[SevenNet-l3i5 (machine-learned potential)] Sr2SnTiO6 (No. 99): atomic volume = 13 A^3/atom
[LDA] marcasite FeTe2 (Pnnm): unit-cell parameter a = 5.148 Å, unit-cell edge length b = 6.126 Å, unit-cell parameter c = 3.809 Å, ρ_calc = 8.600 g/cm^3, mean nearest-neighbour distance = 2.499 Å, shortest nearest-neighbor distance = 2.499 Å [observed: a = 5.29, b = 6.27, c = 3.86 Å (on the paper's own axes), density 8.067 g/cm³ (frohbergite, calculated from X-ray cell)]
[LDA] delta-GaSe (P63mc), sheet, 4 layers: ionization energy = 5.5 eV [observed: GaSe (P-6m2): ionisation energy 5.4 eV (ultraviolet photoemission in ultrahigh vacuum)]
[PBEsol] ZrN (P63/mmc), neutral H interstitial, under +0.8% of biaxial strain in the (0001) plane, 36-atom cell: electronic DOS in a window of about ±0.4 eV centered on the Fermi energy = 0.245 states/eV per atom
[rVV10] graphite (carbon) (No. 194), two-dimensional structure, 2-layer: cleaving energy = 0.5 J/m²
[revPBE] Nb2C (P-3m1), (10-10) surface, 16.3 Å film: electronic DOS in a window of about ±0.2 eV centered on the Fermi energy = 0.591 states/eV per atom
[LDA] YScInN3 (I4mm), (110) surface, 4.7 Å film (remark: doubtful: it includes the strain energy of another functional's geometry): surface energy γ = 1.2 J/m²
[PBE] scheelite hafnium germanate, Nb(Hf), 1/4 substitution: calculated largest energy gap near the Fermi level = 2.749 eV, calculated gap between the highest occupied and lowest unoccupied levels = 0.751 eV
[SevenNet-l3i5+D3(BJ) (machine-learned potential)] Sr5Ta2Nb2O15 (No. 164): formation enthalpy = -3.0 eV atom⁻¹
[rev-vdW-DF2] CdTeMoO6 (P-421m), sheet, 2 layers: mh* (harmonic average over directions) = 2.067 m0
[PBEsol] Hf2TiS6, Hf(Ti)^{0} in a sheet, 36-atom supercell: height difference Δz between the highest and lowest atoms = 2.936 Å, mean outward NN displacement Δr around the defect = 0.086 Å, maximum change in position of a host atom = 0.088 Å
[PBE0@PBE] rutile germania (No. 136), (100) face, film 6.6 angstroms in thickness: electron affinity (EA) = 5.3 eV
[r2SCAN] ordered Ga0.75Al0.25Sb (No. 160), Ti(Ga) (site 1 of 3), 1/12 substitution: unit-cell parameter a = 4.357 Å, unit-cell parameter c = 42.72 Å, average distance from the dopant site to its 4 nearest neighbors = 2.707 Å, per-atom volume change ΔV/V0 = 0.764 %
[PBEsol] hcp gold, Ni(Au), 1/36 substitution: substitution energy = 0.4 eV
[WC] ordered Sn0.25Si0.75 (No. 31), (100) face, 8.1 Å layer with hydrogen surface passivation: electron affinity (EA) = 3.6 eV
[PBEsol] CsCl-type CoFe (remark: doubtful): electronic DOS in a window of about ±0.4 eV centered on the Fermi energy = 0.674 states/eV per atom, spin polarisation near the Fermi level = -53.66 %